DFT results

crystal & symmetry & case & theory & remark & result & experiment \\
\hline
Ge2PBr & - & sheet, +2% biaxial strain in its plane & DFT (PBEsol) & - & lowest optical-branch frequency at the BZ center (negative for an imaginary mode) 40.66 cm⁻¹ & - \\
ordered Sn$_{0.5}$Ge$_{0.5}$ & R3m, no. 160 & +2% (0001) biaxial strain & DFT (PBE) & - & DOS within ~0.2 eV of E$_F$ 0.152 states/eV per atom & - \\
low quartz (SiO$_2$) & - & - & DFT (PBE) & - & V/N 13.3 Å3/atom & volume = 12.56 Å³/atom (diffraction) \\
BaTe$_3$ & P$\bar{4}$2$_1$m, no. 113 & +2.4% axial strain in the [100] direction & DFT (PBEsol) & doubtful & shortest center-to-vertex distance in the Te coordination polyhedron 3.000 Å; longest center-to-vertex distance in the Te coordination polyhedron 3.064 Å & - \\